YIn2N3 (yttrium indium nitride) in P-3m1 by WC -> incompressibility 173 GPa
Mn3SiO5 in C2/m by PBE+U -> ΔHf -2.43 eV/atom
Ge2C3 in R3m, -0.75% biaxial strain in the (0001) plane by LDA -> DOS near EF (about ±0.2 eV) 0.126 states/eV per atom
MoNbVSi6 (molybdenum niobium vanadium silicide) in P2 by SevenNet-l3i5 (machine-learned potential) -> lowest zone-center optical phonon frequency (negative if imaginary) 111.5 cm^-1
lead zirconium oxide in P4mm by GGA-PBE -> atomic volume 15.0 Å³ per atom; vs experiment: PbZrO3 (Pbam): volume = 14.25 Å³/atom (300 K, diffraction)
Au-Ga compound Au2Ga in I4/mmm by LDA -> DOS near EF (about ±0.2 eV) 0.319 states/eV per atom, Fermi velocity averaged over the Fermi surface 10.03 10⁵ m/s
SnSi2Ge3 in Imm2, -2.4% biaxial strain in the (001) plane by GGA-PBEsol (remark: without LO-TO splitting) -> ω_max(Γ) 411 cm^-1
Ge4SSe3 in Pm, +1% uniaxial strain along [010] by rev-vdW-DF2 -> conduction-band effective mass 0.25 m_e
NiAs-type vanadium monophosphide by MACE-MPA-0 (machine-learned potential) -> atomic volume 13.2 Å³ per atom; vs experiment: volume = 13.62 Å³/atom (diffraction)
lead niobate in R3, -1% (0001) biaxial strain by GGA-PBE -> atomic volume 14.0 Å³ per atom; vs experiment: unstrained PbNb2O6 (R3m): volume = 13.62 Å³/atom (diffraction)
GaInSeTe in Fmmm, +2.25% (001) biaxial strain by r²SCAN -> longest Ga bond length in the first coordination shell 2.665 angstrom, out-of-plane strain ε⊥ for the (001) orientation -1.562 %
Ga4PAs3 in Amm2 by rSCAN -> calculated E_gap 0.92 eV; vs experiment: Ga4PAs3 (alloy, F-43m): band gap = 1.72 eV (film, photoluminescence)
Ag-Ni-Sn compound Ag2NiSn in Pm by LDA -> calculated E_gap 0.00 eV
ZrW2MoN4 (zirconium tungsten molybdenum nitride) in P2/m, +1.6% axial strain along [100] at fixed cross-section by GGA-PBEsol (remark: doubtful: the k-mesh, or the interpolation on it, may be too coarse) -> DOS near EF (about ±0.2 eV) 0.423 states/eV per atom
TiPb2O6 (titanium lead oxide) in C222 by SevenNet-l3i5 (machine-learned potential) -> lowest zone-center optical phonon frequency (negative if imaginary) -42.14 cm^-1
YBiAl2O6 (yttrium bismuth aluminum oxide) in I-42m by r²SCAN -> calculated lowest direct bandgap 3.143 eV
In8TeSSe6 in Cm, +1.6% (100) biaxial strain by PBE+D3(BJ) -> strain energy per atom 3.254 meV per atom, mean biaxial stress (tension positive) 1.067 GPa
cubic cesium manganese trifluoride by PBE+U -> net magnetic moment μ 0.00 Bohr magnetons per atom
HfMoS4 (hafnium molybdenum sulfide) in P-6m2 by r²SCAN+D3(BJ) -> crystallographic density Dx 5.603 g/cm^3, mean NN distance 2.477 angstrom, a-axis lattice constant 3.347 angstrom, length of lattice vector c 12.30 angstrom, mean distance between the hafnium site and the 6 closest atoms 2.508 angstrom
AlGa5As5Sb in P3m1 by GGA-PBE (remark: doubtful: it includes the strain energy of another functional's geometry) -> ΔHf -0.30 eV/atom
HfGeSi2O8 in Pm by GGA-PBE -> conduction-band effective mass 0.52 m_e
nickel monosilicide in Pnma, cell parameters taken from PtSi by PBE+SOC -> calculated E_gap 0.00 eV
ScGaSb2 in P3m1 by PW91 -> conduction-band effective mass 0.07 m_e
SrCd2S3 (strontium cadmium sulfide) in Cmmm by PBE+D3 -> DOS near EF (about ±0.2 eV) 0.115 states/eV per atom